First-principles data

compound; symmetry; method; shear modulus [GPa]; Young's modulus [GPa]; measured
TiWF6; P-1; r²SCAN+U; 19; 45; -
LiAg₂F₆; P321; DFT (r2SCAN); 16; 43; -
SiO2; Pn-3m; DFT (r2SCAN); 147; 380; "SiO2 (amorphous, fused quartz): Young's modulus 70 GPa; SiO2 (amorphous, vitreous): shear modulus 31 GPa (298 K)"
molybdenum disulphide; I4̄2d; r²SCAN+D4; 11; 27; MoS2 (phase not stated): Young's modulus 270 GPa (ultrathin 2D layer)
MnB₃; C2/m; DFT (r2SCAN); 218; 510; -
Ba₃BiAs; Pnma; r²SCAN+rVV10; 11; 30; -
Mn₃SiO₈; Pmc2₁; r²SCAN+U; 95; 238; -
bismuth diselenide; C2/m; r²SCAN+rVV10; 16; 40; -
MoFe₂B₄; Immm; DFT (r2SCAN); 193; 465; Young's modulus 404 GPa (nanoindentation)
Fe₃Co₂Al₈; I4̄3m; DFT (r2SCAN); 50; 135; -
Na₂Mg₆(CO₃)₇; P3̄c1; DFT (r2SCAN); 61; 154; -
TiIr₃O₈; P2; DFT (r2SCAN); 93.7; 251; -